First-principles data

| Formula | Space group | Case | Method | Remark | Result | observed |
|---|---|---|---|---|---|---|
| Cu2CdGeTeSe3 | Cm, no. 8 | - | B3LYP | - | computed smallest direct gap 0.84 eV; ρ 5.38 g/cm^3; energy relative to the most stable decomposition products 10 meV atom⁻¹ | - |
| YF3 (yttrium(III) fluoride) | P-3c1, no. 165 | - | DFT-r2SCAN | - | bulk elastic modulus 137 GPa | - |
| Sc3Al5O12 | Ia-3d, no. 230 | temperature: 300 | Boltzmann equation in PET-MAD, on a structure that the potential relaxed and DFT didn't | - | MLIP-BTE fraction of phonon thermal conductivity arising from intermode tunneling at 300 K 27.00 %; relative contribution of four-phonon processes to the scattering of heat-carrying modes at 300 K, from the Boltzmann transport equation with a machine-learned potential 6.0 %; MFP below which phonons contribute 50% of κ_lat at 300 K (ML potential, BTE) 41.2 nm; lattice contribution to the a-axis thermal conductivity at 300 K (MLFF + BTE) 6.03 W/m-K; phononic thermal conductivity κph parallel to the crystallographic b axis at 300 K from the BTE with a machine learning potential (MLP) 6.03 W/m-K; κL along c at 300 K (MLIP-BTE) 6.03 W/m-K | - |
| Na2HgO2 | I4/mmm, no. 139 | - | DFT-HSE06 | - | computed smallest direct gap 3.04 eV | - |
| alpha-zinc diphosphide | - | - | r2SCAN+rVV10 | - | E_f -0.31 eV per atom | formation enthalpy -101.7 kJ/mol (tetragonal, 298 K) |
| AgSbSe2 | R-3m | - | r2SCAN+rVV10 | - | E_f -0.22 eV per atom | AgSbSe2 (Fm-3m): formation enthalpy -91 kJ/mol (298 K, EMF) |
| YPd5Al2 | I4/mmm | - | r2SCAN+rVV10 | - | shear modulus μ 67 GPa; elastic modulus (E) 176 GPa | - |
| YPtSn | Pnma, no. 62 | - | the Boltzmann equation for a metal (r2SCAN, scaled by Ziman's formula, with PBEsol's spin-orbit correction) | - | phonon contribution to the resistivity at 77 K from Ziman's formula with the r2SCAN functional and any spin-orbit coupling (SOC) correction 7.42 μΩ·cm | - |
| AgInS2 (silver indium disulfide) | Pna21, no. 33 | (110) surface | r2SCAN+rVV10 | may be polar | specific surface energy 0.58 J/m^2 | - |
| HfTi3C4 | Pm-3m | (100) surface | DFT-r2SCAN | - | specific surface energy 1.75 J/m^2 | - |
| Mg3Ir2P2 | Immm, no. 71 | - | DFT-r2SCAN | - | ρ 7.31 g/cm^3; energy relative to the most stable decomposition products 124 meV atom⁻¹; E_coh 4.31 eV per atom; electronic density of states at the Fermi level N(EF) 0.34 per eV per atom | - |
| Mn6FeCo5 | Immm, no. 71 | (011) surface | DFT-r2SCAN | - | workfunction 3.94 eV | - |
| MgMn2(PO4)2 | P-1, no. 2 | (1-10) surface | r2SCAN+U | - | specific surface energy 0.55 J/m^2 | - |
| Bi2TiO5 | Cmc21, no. 36 | - | derived from perturbation theory for the dielectric response (r2SCAN) | - | highest principal index of refraction 2.29; largest principal component of the Born dynamical charge on titanium 5.30 e | - |
| Ni2MnIn | Fm-3m | - | DFT-r2SCAN | - | average volume per atom 13.7 Å³ per atom | volume 14.01 Å³/atom (diffraction) |
| Ru2GeP | P21/c, no. 14 | - | DFT-r2SCAN | - | magnetic moment 0.00 Bohr magnetons per atom | - |
| Y3ZrO6 | R-3, no. 148 | - | DFT-HSE06 | - | computed energy band gap 0.43 eV | - |
| Rb3CuTe2 | R-3c, no. 167 | (01-12) surface | r2SCAN+rVV10 | - | specific surface energy 0.26 J/m^2 | - |
| rhombohedral yttrium oxide fluoride | - | - | a photodiode's simulation (drift-diffusion, with HSE06's gap and AMSET on r2SCAN's bands) | - | bandwidth × quantum efficiency 0.00 GHz; QE at 193 nm 0.00 % | - |
| Nd2Ho2Ir3 | R-3m | - | DFT-r2SCAN | - | shear modulus μ 40 GPa; elastic modulus (E) 105 GPa | - |
| LaNi2GeAs | P4/nmm, no. 129 | - | DFT-r2SCAN | - | average volume per atom 16.9 Å³ per atom | - |
| K2Pb2O3 | I213, no. 199 | - | r2SCAN+rVV10 | - | bulk elastic modulus 28 GPa | - |
| Ca4Ru6O19 | I23 | - | DFT-r2SCAN | - | E_f -1.70 eV per atom | - |
| Mg3MnSe4 | P-43m, no. 215 | - | DFT-HSE06 | - | computed energy band gap 3.30 eV | - |